DFT results

When unstrained Ba2InSbSe5 (Cmc21) is measured, the volume is 29.56 Å³/atom (153 K, diffraction). When orthorhombic Ba$_{2}$InSbSe$_{5}$ (space group Cmc2$_{1}$, No. 36) (uniaxially strained by +0.75% along [001]) is calculated with SevenNet-0+D3(BJ) (machine-learned potential), the volume is 29.9 Å³ per atom. In experiments on NiS (P63/mmc), the volume is 13.60 Å³/atom (diffraction). When α-NiS (space group P6$_{3}$/mmc, No. 194) is calculated with r2SCAN, the volume is 13.1 Å³ per atom. When unstrained Zn2SiO4 (R-3) is measured, the volume is 12.42 Å³/atom (diffraction). When tetragonal Zn$_{2}$SiO$_{4}$ (space group I$\bar{4}$2d, No. 122) (uniaxially strained by +1.2% along [001]) is calculated with rigid-ion Morse (force field), the volume is 11.3 Å³ per atom. We ran SevenNet-0 (machine-learned potential) on ScNbFe4 (space group F-43m) and found that its shear modulus (Hill average) is 53.13 GPa, its Young's modulus (Hill average) is 144.0 GPa, its elastic constant C11 is 218.3 GPa, its elastic constant C12 is 139.9 GPa, its elastic constant C44 is 65.10 GPa and its Poisson's ratio (Hill average) is 0.355. We ran r2SCAN on CdSc2O4 (space group I-4) (at 4 GPa) and found that its mean electron effective mass is 0.57 electron masses. When unstrained TiO2 (anatase, I41/amd) is measured, the electron mass is 1 m_e (single crystal). When trigonal TiO$_{2}$ (space group P3$_{2}$21, No. 154) (biaxial ε$_{∥}$ = -2.4%, (11$\bar{2}$0) plane) is calculated with PBEsol (remark: doubtful), the mean electron effective mass is 1.38 electron masses. We ran r2SCAN on Mo3Ru5 (space group Pmm2) (+1.5% biaxial strain in the (001) plane) and found that its volume is 14.6 Å³ per atom. We ran SevenNet-l3i5 (machine-learned potential) on tetragonal YTi$_{2}$S$_{4}$I (space group P4/mmm, No. 123) and found that its volume is 26.6 Å³ per atom.